Simulation summary

| compound | symmetry | system | functional | remark | calculated energy band gap [eV] | lab value |
|---|---|---|---|---|---|---|
| calcium palladium bismuth oxide CaPdBi$_2$O$_6$ | R3 | - | WC | - | 1.0 | - |
| Ga$_6$P$_3$AsSb$_2$ | P3m1 | - | r2SCAN+SOC | - | 0.0 | - |
| La$_2$LuNi$_2$ intermetallic | Cmmm | - | DFT-r2SCAN | - | 0.0 | - |
| La$_2$In$_3$GaAl$_4$ intermetallic | Amm2 | - | DFT-r2SCAN | - | 0.0 | - |
| Al2S3 | R-3 | - | DFT-HSE06 | - | 3.2 | Al2S3 (P61): band gap 4.1 eV |
| Ti$_2$PdNiZn$_2$In$_2$ | P$\bar{4}$m2 | lattice fixed to that of Zr$_2$PdNiZn$_2$In$_2$ | vdW-DF-cx | - | 0.0 | - |
| BeZn2O3 | Imm2 | - | DFT-HSE06 | - | 3.6 | - |
| Au$_5$Pt$_3$ intermetallic | P4/mmm | - | DFT-HSE06 | - | 0.0 | - |
| GaAl$_2$BP$_4$ | R3m | - | HSE12 | - | 2.0 | - |
| L12 Pt$_3$Pd | - | - | DFT-PBEsol | - | 0.0 | - |
| V$_8$Rh intermetallic | I4/mmm | -1.2% strain applied along the [001] axis | r2SCAN+SOC | - | 0.0 | - |
| Cd2Mg2SSe3 | P3m1 | - | DFT-r2SCAN | - | 1.8 | - |
| magnesium zinc telluride MgZn$_6$Te$_7$ | R3m | - | r2SCAN+D3(BJ) | - | 1.8 | - |
| Ti3InO | Cmmm | - | DFT-HSE06 | - | 0.0 | - |
| LuMoO$_4$Br | P$\bar{1}$ | -1.6% strain applied along the [001] axis | DD-RSH-CAM+SOC | - | 4.1 | - |
| yttrium gallium aluminum nitride YGaAl$_2$N$_4$ | Pmm2 | - | DFT-HSE06 | - | 3.0 | - |
| MnFeCoSn intermetallic | Pmmm | - | DFT-HSE06 | doubtful: it relaxed to a cell whose proportions differ from the given one's by over 8% | 0.0 | - |
| lutetium niobium oxide Lu$_3$NbO$_7$ | Cmcm | - | B3LYP | - | 4.6 | Lu3NbO7 (alloy, Fm-3m): band gap 3.8 eV (absorption edge in optical transmission) |
| Si | C2/m | biaxial ε$_∥$ = +1.5%, (001) plane | B3LYP | - | 1.3 | unstrained Si (cubic, Fd-3m): band gap 1.11 eV |
| CdZn3S3Te | P3m1 | +1.5% uniaxial strain along [1-100] | DFT-HSE06 | - | 1.1 | - |
| RbAuS2 | Pmmm | on the lattice of KAuS2 | PBE0 | - | 2.0 | - |
| Sc2Te | I4/mmm | +1.5% biaxial strain in the (001) plane | DFT-r2SCAN | - | 0.0 | - |
| bismuth aluminum oxide BiAlO$_3$ | Amm2 | - | DFT-HSE06 | - | 3.5 | - |
| ScMo$_2$Al$_4$ intermetallic | I4/mmm | - | DFT-HSE06 | - | 0.0 | - |